Computed values

D03 Mn₃Si
functional: PBEsol
remark: doubtful
electronic DOS in a window of about ±0.4 eV centered on the Fermi energy: 0.962 states/eV per atom
spin polarization ratio near the Fermi energy: 66.29 %
maximum atom-resolved spin moment: 2.256 Bohr magnetons
experimental value: ordered moment = 1.72 μB (single crystal, for Mn, single-crystal neutron diffraction)